hexagonal Hf3Mo3Ge2As in #174 by r²SCAN -> volume 17 Å³/atom
rhombohedral Cd4Tl3 in #166 by r²SCAN -> volume 26 Å³/atom
rhombohedral Hg2TaVS4 in #160 by PBEsol -> volume 20 Å³/atom
tetragonal CsCu2S2 in #140 by r2SCAN+rVV10 -> volume 26 Å³/atom
SrLaO2 in P4/nmm by r²SCAN -> volume 17 Å³/atom
rhombohedral Li3PdHF2 in #166 by r²SCAN -> volume 9 Å³/atom
tetragonal CsSb4F13 in #82 by r²SCAN -> volume 17 Å³/atom; vs experiment: CsSb4F13 (I4/m): volume 17.51 Å³/atom (diffraction)
cubic Pd2InTe in #225 by r2SCAN+rVV10 -> volume 19 Å³/atom
rhombohedral CsICl2 in #166 by r2SCAN+rVV10 -> volume 34 Å³/atom; vs experiment: volume 35.27 Å³/atom (diffraction)
tetragonal Sr2Ca2Pd in #123 by r²SCAN -> volume 40 Å³/atom
trigonal K2Ta2WO9 in #156 by r²SCAN -> volume 13 Å³/atom
monoclinic KBa3Ge4 in #10 by r²SCAN -> volume 33 Å³/atom